DFT results

GGA-PBEsol predicts that PdCoAuIn in Pmmm has a density of 12.88 g/cm³, a mean distance to the nearest neighbour of 2.747 Å, a lattice constant a of 3.735 Å, a lattice constant b of 4.031 Å, a lattice constant c of 4.088 Å and a mean distance from the Co site to its 12 nearest neighbours of 2.795 Å. GGA-PBEsol predicts that AgAl8Ir2Ni2Rh3 in #38 has a volume of 13.2 Å³/atom. optB88-vdW gives C26H20N2O4Se4 in #15 (remark: doubtful: it includes the strain energy of another functional's geometry) a formation energy of -0.11 eV/atom. GGA-PBEsol predicts that Ag2S4SiZn in #82 ((001)-plane biaxial strain: -4.5%) has a volume of 19.6 Å³/atom. GGA-PBEsol predicts that Co4FePd2Pt3 in #25 has a longest distance from Fe to its first shell of neighbours of 2.711 Å. r²SCAN gives SC16 AsGa in #205 a lattice constant a of 6.961 Å, a density of 5.696 g/cm³, a mean distance to the nearest neighbour of 2.413 Å, a shortest distance from As to its first shell of neighbours of 2.413 Å and a longest distance from As to its first shell of neighbours of 2.512 Å. Experimentally, AsGa (F-43m) has a density of 5.3169 g/cm³ (single crystal, 298 K). TM predicts that ordered Ta2In0.5Ga0.5 in #12 (remark: doubtful: it includes the strain energy of another functional's geometry) has a formation energy of -0.03 eV/atom. r²SCAN gives Al5CoNbTi3 in #99 (uniaxial [001] strain of -3%) a volume of 15.0 Å³/atom. optB88-vdW predicts that CO2-III has a volume of 13.7 Å³/atom. When CO2 (Pa-3) is measured, the volume is 14.82 Å³/atom (150 K, diffraction). GGA-PBEsol gives NbS in #187 a volume of 15.2 Å³/atom. When it is measured, the volume is 15.55 Å³/atom (diffraction). HSE06 predicts that MgPb4S2Se3 in #166 has a formation energy of -0.73 eV/atom. r2SCAN+rVV10 predicts that CrSSe in #156 has a bulk modulus of 49 GPa. GLLB-SC gives Ruddlesden-Popper Ba2ZrO4 in I4/mmm (+1.5% shear strain between [001] and [100]) (remark: doubtful) a mean electron effective mass of 0.63 m_e. GFN1-xTB (tight binding) predicts that tetradymite-type Bi2Se2Te has a volume of 27.3 Å³/atom. Experimentally, it has a volume of 29.43 Å³/atom (diffraction). r2SCAN+rVV10 gives Cl5MnRb3 in #140 (lattice fixed to that of Cs3MnCl5) a net magnetic moment of 0.56 μB/atom. r²SCAN predicts that Np in #129 ((001)-plane biaxial strain: +2%) has a calculated band gap of 0.00 eV. In the lab, unstrained Np (β, P4/nmm) shows a band gap of 0 eV (metallic, no gap). GGA-PBEsol predicts that NbNiPt2 in #139 has a bulk modulus of 270 GPa. HSE06 gives Hf2S5SeV in #8 (at 2 GPa) (remark: doubtful) a calculated band gap of 0.40 eV. HSE06 predicts that CrNa2ScSe4 in #10 (120° magnetic spiral) has a calculated band gap of 1.70 eV. PET-OMAD-S (machine-learned potential) predicts that Hf2MoPt in P4/mmm has an elastic constant C44 of 62.64 GPa, a Poisson's ratio (Hill average) of 0.340, a longitudinal speed of sound in a polycrystal of 4.073 km/s, a transverse speed of sound in a polycrystal of 2.007 km/s and an elastic Debye temperature of 257.4 K. PET-OMat-S (machine-learned potential) predicts that Ir2MnTa in #47 ((001)-plane biaxial strain: -0.75%) (remark: not the ground state) has an energy relative to the unstrained cell of 2.173 meV/atom and a mean in-plane stress, positive in tension of -3.205 GPa. GGA-PBEsol predicts that RuTi2O6 in P312 (on the lattice of TaTi2O6) has a calculated band gap of 0.00 eV. r²SCAN gives YAuSnS3 in Cmcm (+1.5% biaxial strain in the (001) plane) a longest distance from Au to its first shell of neighbours of 2.324 Å and a strain normal to the (001) plane of -0.570 %. HISS predicts that Au6La2Si in #164 has a density of states within about 0.2 eV of the Fermi level of 0.385 states/eV per atom. SevenNet-0 (machine-learned potential) predicts that CuF6InRb in #162 has a bulk modulus of 23 GPa. PET-OMAD-S (machine-learned potential) predicts that AlIn2P3 in #12 has a formation energy of -0.05 eV/atom. HSE06+D3(BJ) gives C2H6N10O2 in #2 (at 6 GPa) a calculated band gap of 4.23 eV. MACE-MPA-0 (machine-learned potential) predicts that BCu2Pd6 in #225 ((001)-plane biaxial strain: +3%) has a volume of 14.4 Å³/atom. MACE-MPA-0 (machine-learned potential) gives epsilon-Co in #213 ((001)-plane biaxial strain: -1.2%) a volume of 11.0 Å³/atom. Experiment gives unstrained Co (Fm-3m) a volume of 11.17 Å³/atom (diffraction). r²SCAN predicts that Bi2Ga7P2Sb3 in #160 has a volume of 27.1 Å³/atom. GGA-PBEsol gives MnSi2 in #123 a bulk modulus of 177 GPa. PBEsol+D3(BJ) gives AlLiS4Si in #82 a mean electron effective mass of 0.74 m_e.